First-principles data

With r2SCAN, we obtain for hexagonal TiFeGe [P-62m] a maximum local magnetic moment of 2.29 μB, a magnetization of 0.00 T, an abs(P(EF)) of 0.00 % and a ferromagnetic stabilization energy relative to the lowest competing magnetic order of -92 meV per magnetic atom.
Calculations on orthorhombic CrO(PO4) [Pnma] with HSE06+D3 yield a maximum local magnetic moment of 0.80 μB, a magnetization of 0.00 T and a ferromagnetic stabilization energy relative to the lowest competing magnetic order of -5 meV per magnetic atom.
Calculations on tetragonal Gd5Au2Te [I4/mcm] with r2SCAN yield a maximum local magnetic moment of 7.45 μB, a magnetization of 2.13 T, an abs(P(EF)) of 28 % and a ferromagnetic stabilization energy relative to the lowest competing magnetic order of 19 meV per magnetic atom.
With PBE0, we obtain for orthorhombic Fe4O5 [Cmcm] (remark: the magnetic order is undecided) a maximum local magnetic moment of 3.87 μB, a magnetization of 0.59 T and a ferromagnetic stabilization energy relative to the lowest competing magnetic order of -62 meV per magnetic atom.
Calculations on triclinic Li7Nb12O24 [P-1] with r2SCAN (remark: the magnetic order is undecided) yield a maximum local magnetic moment of 0.17 μB, a magnetization of 0.06 T and an abs(P(EF)) of 27 %.
With r2SCAN, we obtain for Co3Ga2Sn2 [Immm] a maximum local magnetic moment of 0.90 μB, a magnetization of 0.18 T, an abs(P(EF)) of 3 % and a ferromagnetic stabilization energy relative to the lowest competing magnetic order of 14 meV per magnetic atom.
Calculations on double perovskite Ba2MnMoO6 with r2SCAN yield a maximum local magnetic moment of 4.13 μB, a magnetization of 0.00 T and a ferromagnetic stabilization energy relative to the lowest competing magnetic order of -23 meV per magnetic atom. In the lab, it shows an ordered moment of 3.87 μB (for Mn, 1.5 K, neutron powder diffraction).
Calculations on Cs2VSe3 [Cmcm] with r2SCAN (remark: the magnetic order is undecided) yield a maximum local magnetic moment of 1.12 μB, a magnetization of 0.06 T and a ferromagnetic stabilization energy relative to the lowest competing magnetic order of 0.0 meV per magnetic atom.